First-principles data

compound  symmetry  case  experimental value  theory  remark  result
ThSnTe3  P21/m  -  -  MACE-MPA-0 (machine-learned potential)  -  heat of formation -0.85 eV atom⁻¹
La2YLuO6  Pm  -  -  MACE-MPA-0 (machine-learned potential)  -  minimum optical phonon frequency ω_min at the Γ point (imaginary modes negative) 70.22 cm^-1
trigonal BaPb2Te3  P-3m1  +1% biaxial strain in the (0001) plane, other dimensions held  -  DD-r2SCANH  -  E_onset (α = 10 μm⁻¹) 2.362 eV; reflectance at 589 nm 38.98 %; real part of the complex refractive index at 589 nm 4.323; optical extinction coefficient at a wavelength of 589 nm 0.077; real part of the complex refractive index at 193 nm 0.925; optical extinction coefficient at a wavelength of 193 nm 1.188
rhombohedral HgAl4As4Se  R3m  -  -  mBEEF  -  reciprocal of the direction-averaged inverse hole effective mass 0.364 mₑ
monoclinic BaCa3O12  C2  -  -  DFT-r2SCAN  -  theoretical density 3.486 g/cc; average nearest-neighbor distance ⟨dNN⟩ 1.703 Å; unit-cell edge length a 13.19 Å; length of lattice vector b 6.081 Å; unit-cell parameter c 5.977 Å; conventional unit cell angle β 116.7 °
orthorhombic LiCuN  Pmn21  -  -  SevenNet-0 (machine-learned potential)  doubtful: it relaxed to a cell whose proportions differ from the given one's by over 8%  bulk elastic modulus 92 GPa
monoclinic CO2 (carbon dioxide)  P21/c  -  CO2 (solid, Pa-3): density 1.565 g/cm³ (193 K)  DFT-PBEsol  -  theoretical density 2.865 g/cc; average nearest-neighbor distance ⟨dNN⟩ 1.378 Å; unit-cell edge length a 11.07 Å; length of lattice vector b 4.048 Å; unit-cell parameter c 14.03 Å; conventional unit cell angle β 103.1 °
orthorhombic BeZn3TeS3  Ima2  -  -  DFT-r2SCAN  -  theoretical density 4.390 g/cc; average nearest-neighbor distance ⟨dNN⟩ 2.269 Å; unit-cell edge length a 7.705 Å; length of lattice vector b 7.742 Å; unit-cell parameter c 10.88 Å
chlorothiazide (C7H6ClN3O4S2)  P1  -  a = 4.875, b = 6.401, c = 8.98 Å (single crystal, 293 K, single-crystal X-ray diffraction, on the paper's own axes)  HSE06+D3  -  unit-cell edge length a 4.869 Å; length of lattice vector b 6.361 Å; unit-cell parameter c 8.910 Å; theoretical density 1.880 g/cc; average nearest-neighbor distance ⟨dNN⟩ 1.245 Å; min. O–1NN distance 1.420 Å
orthorhombic RbGeCl3 (rubidium germanium trichloride)  Cmcm  -  -  PET-MAD-S 1.6 (machine-learned potential)  -  Debye temperature from elastic constants 214.2 K
Y3Co2Sn3  C2/m  -2.25% biaxial strain in the (001) plane  -  DFT-r2SCAN  -  unit-cell edge length a 16.11 Å; length of lattice vector b 4.257 Å; unit-cell parameter c 5.122 Å; theoretical density 7.104 g/cc; average nearest-neighbor distance ⟨dNN⟩ 2.707 Å; min. Sn–1NN distance 2.472 Å
monoclinic Bi2ScS4Cl  C2/m  at 1.5 GPa  -  mBEEF  -  reciprocal of the direction-averaged inverse hole effective mass 0.683 mₑ
SnSi2O6  C222  P2 order with 33% unlike pairs  -  PBEsol+D3(BJ)  doubtful: it includes the strain energy of another functional's geometry  heat of formation -2.26 eV atom⁻¹
cubic MnZnGa4O8  F-43m  -2% biaxial strain in the (111) plane  -  DFT-r2SCAN  -  calculated energy band gap 1.35 eV
B2 RuGa  -  +1.5% biaxial strain in the (001) plane, other dimensions held  -  DFT-PBEsol  -  minimum optical phonon frequency ω_min at the Γ point (imaginary modes negative) 205.2 cm^-1
trigonal Hf2ZrNbS8  P3m1  +1.6% uniaxial strain along [1-100], other dimensions held  -  rev-vdW-DF2  -  calculated energy band gap 0.00 eV